Calculated properties

At the PBEsol level, AlB2-type yttrium disilicide shows a lowest optical phonon at the zone centre (negative if imaginary) of 137.3 cm⁻¹. At the r2SCAN level, Ca₃AuN in Pm3̄m, No. 221 shows a lattice constant a of 4.806 Å, a density of 4.955 g/cm³, a mean distance to the nearest neighbour of 2.602 Å, a shortest distance from Ca to its first shell of neighbours of 2.403 Å and a longest distance from Ca to its first shell of neighbours of 2.403 Å. When Ca3AuN (Pm-3m) is measured, a = 4.822 Å (diffraction). According to LDA, WTaRuNi in Pmmm, No. 47 (using the WMoRuNi cell parameters) has a net moment of 0.00 μB per atom. According to LDA, Sr4YSc7O16 in Pm has a computed band gap of 3.33 eV. At the HSE06 level, BaSc₂Ag₃ in P4/mmm, No. 123 shows a density of states within about 0.2 eV of the Fermi level of 0.691 states/eV per atom. At the PBEsol level, Sn3Ge6Si in R3m shows a density of states within about 0.2 eV of the Fermi level of 0.063 states/eV per atom. At the PBEsol level, ScLiSSe in R3m, No. 160 shows a volume of 20.7 Å³ per atom. According to PBEsol, Ti2GaSb3 in P-4m2 (on the lattice of Zr2GaSb3) has a density of states within about 0.2 eV of the Fermi level of 0.525 states/eV per atom. At the HSE06 level, Ti₂CuAl in P4/mmm, No. 123 (remark: doubtful: the cell is unstable against strain in DFT) shows an elastic constant C11 of 148.1 GPa, an elastic constant C12 of 94.76 GPa, an elastic constant C13 of 115.7 GPa, an elastic constant C33 of 157.2 GPa and an elastic constant C44 of 86.80 GPa. According to SCAN+rVV10, CaFe₂Si₂ in I4/mmm, No. 139 has a volume of 15.3 Å³ per atom. At the r2SCAN level, Ag₂Au₂SnPbO₄ in C2, No. 5 (remark: doubtful) shows a static permittivity of 14.4. According to r2SCAN+D3(BJ)-ATM, BaPdBi₂O₆ in R3, No. 146 has a lowest optical phonon at the zone centre (negative if imaginary) of 93.36 cm⁻¹, a mean electronic relative permittivity of 7.138 and a long-wavelength refractive index (mean over directions) of 2.672. According to r2SCAN, Nb₄AlSiN₂ in P6̄m2, No. 187 has a density of states within about 0.2 eV of the Fermi level of 0.381 states/eV per atom. At the LDA level, NbIrCo in P6₃/mmc, No. 194 shows a volume of 13.4 Å³ per atom. At the WC level, TlVF6 in R-3m shows a hole mass (harmonic mean over directions) of 1.554 m_e. According to HISS+SOC, In₅N₂PAs₂ in Cm, No. 8 has a computed band gap of 0.30 eV.